DFT results

- tetragonal AgZn2InTe4 (silver zinc indium telluride) in No. 82: r2SCAN+rVV10 density 5.85 g/cm³, cohesive energy 2.80 eV/atom
- tetragonal W-Cu-Al compound W2CuAl5 in No. 123: DFT (PBEsol) mean surface energy of the equilibrium shape 2.10 J/m², flatness of the equilibrium shape 1, elongation of the equilibrium shape 1.03, sphericity of the equilibrium shape 0.94, formation energy of a 5 nm particle 0.110 eV per atom
- cubic Gd2Ti2O7 (gadolinium titanate) in No. 227, (111)-oriented surface: r2SCAN meta-GGA surface energy 1.25 J/m²
- orthorhombic Ag2SnTeS2 in No. 36: HSE06+D3 net moment 0.00 μB per atom
- Ca4Bi6O13 in Amm2, interstitial I: the study of a defect (r2SCAN, against HSE06's band edges) defect's formation energy in mid-gap, under the growth that favours it 4.41 eV, interstitial's formation energy in mid-gap, from its element 3.35 eV
- hexagonal InVCl3 (indium vanadium chloride) in No. 185, (10-10)-oriented surface: r2SCAN+rVV10 surface energy 0.21 J/m²
- InGaGeS in I212121, (101) surface: r2SCAN meta-GGA surface energy 0.62 J/m²
- Ta3C in R-3m, dilute Ge solute: r2SCAN meta-GGA heat of solution of Ge on C's site 2.96 eV, heat of solution of Ge on C's site at saturation 4.27 eV, change of volume by one atom of Ge on C's site 13.0 Å³
- triclinic AgV2O6 (silver vanadium oxide) in No. 2: HSE06 hybrid DFT computed band gap 1.92 eV
- Gd7YMo12O48 in Cm: r2SCAN meta-GGA (remark: the magnetic order is undecided) largest atomic moment 6.86 μB, magnetisation 0.07 T, lead of parallel spins over the best other order 0.0 meV per magnetic atom
- Rb2LiDyBr6 in Fm-3m: r2SCAN+rVV10 volume 31.9 Å³ per atom [measured: Rb2LiDyBr6 (I4/mmm): volume 32.70 Å³/atom (diffraction)]
- cubic Er2MgS4 (erbium magnesium sulfide) in No. 227: r2SCAN+rVV10 density 4.86 g/cm³, energy above competing phases 11 meV/atom [measured: Er2MgS4 (MnY2S4 type, Cmc21): density 5.47 g/cm³ (X-ray)]
- rhombohedral ZnInAsTe in No. 160, (11-20)-oriented surface: r2SCAN+rVV10 surface energy 0.58 J/m²
- CaLaNi2Ge2 in P-3m1: r2SCAN meta-GGA (remark: the magnetic order is undecided) net moment 0.00 μB per atom
- trigonal BaCoTeO6 in No. 149: r2SCAN+U energy of formation -1.70 eV per atom
- minium (lead(II,IV) oxide): a fit to the RPA's screening (on r2SCAN's bands) inverse range of the screening 1.23 Å⁻¹